DFT results

NiO [P4₂/mmc], uniaxial ε_[100] = +2%, ε⊥ = 0; SevenNet-l3i5 (machine-learned potential) (remark: without LO-TO splitting); maximum zone-center phonon frequency (no LO-TO splitting) 443 1/cm [measured: unstrained NiO (R-3m): highest zone-centre phonon = 398.6 cm⁻¹ (295 K, infrared reflectivity)]